Calculated properties

Sr4FeCu2ZnGe4 (P3m1)
functional: r²SCAN
bulk modulus B_0: 55 GPa

cubic SrCoO₃
functional: r²SCAN
bulk modulus B_0: 157 GPa

BC₂N (P-6m2, hexagonal)
functional: r2SCAN+rVV10
bulk modulus B_0: 158 GPa
lab value: BC2N (cubic): bulk modulus = 282 GPa

CaLaPtAuAs2 (Pmma)
functional: r²SCAN
bulk modulus B_0: 87 GPa

AuGeP (P2₁3, cubic)
functional: r2SCAN+rVV10
bulk modulus B_0: 122 GPa

Na2ZnSn (P63/mmc)
functional: r2SCAN+rVV10
bulk modulus B_0: 30 GPa

Li3CoMnAlMo2O8 (C222)
functional: r2SCAN+U
bulk modulus B_0: 154 GPa

Ti₄Ta (P-1, triclinic)
functional: r²SCAN
bulk modulus B_0: 111 GPa

Fe₃MoO₆ (R-3, rhombohedral)
functional: r2SCAN+U
bulk modulus B_0: 166 GPa

ZnMoN2 (R3m)
functional: r²SCAN
bulk modulus B_0: 275 GPa

GdFe₃B₂ (P6/mmm, hexagonal)
functional: r²SCAN
bulk modulus B_0: 167 GPa

Mg₃Ni₃Fe₂O₉ (P31m, trigonal)
functional: r2SCAN+U
bulk modulus B_0: 172 GPa

LiTaCo₂B₈ (Amm2, orthorhombic)
functional: r²SCAN
bulk modulus B_0: 247 GPa

FePd2Se2 (Ibam)
functional: GGA-PBEsol
bulk modulus B_0: 134 GPa

AlBO₃ (I-4m2, tetragonal)
functional: r²SCAN
bulk modulus B_0: 293 GPa
lab value: AlBO3 (R-3c): bulk modulus = 207.2 GPa (synchrotron powder XRD in a diamond anvil cell at room temperature)

BiFeO₄ (I4₁md, tetragonal)
functional: r²SCAN
bulk modulus B_0: 167 GPa

Fe₃SeS₂ (P-62m, hexagonal)
functional: r²SCAN
bulk modulus B_0: 82 GPa

brookite TiO2 (Pbca)
functional: r²SCAN
bulk modulus B_0: 215 GPa
lab value: TiO2 (phase not stated): bulk modulus = 214 GPa

WC-type NbN (P-6m2)
functional: r²SCAN
bulk modulus B_0: 332 GPa
lab value: NbN (hexagonal epsilon-NbN, P63/mmc): bulk modulus = 373.3 GPa (ceramic, 300 K, ultrasonic interferometry)

VMn₄H₅ (I4/m, tetragonal)
functional: r²SCAN
bulk modulus B_0: 120 GPa

V5FeNi2 (P-4m2)
functional: r²SCAN
bulk modulus B_0: 191 GPa

Ca₆La₄Fe₄Nb₄As₃PN₁₂S₂ (Amm2, orthorhombic)
functional: GGA-PBEsol
bulk modulus B_0: 111 GPa

Co4Ga (R-3m)
functional: r²SCAN
bulk modulus B_0: 180 GPa

CaSiO₃-walstromite
functional: r²SCAN
bulk modulus B_0: 83 GPa
lab value: CaSiO3 (perovskite, Pm-3m): bulk modulus = 232 GPa (298 K, isothermal)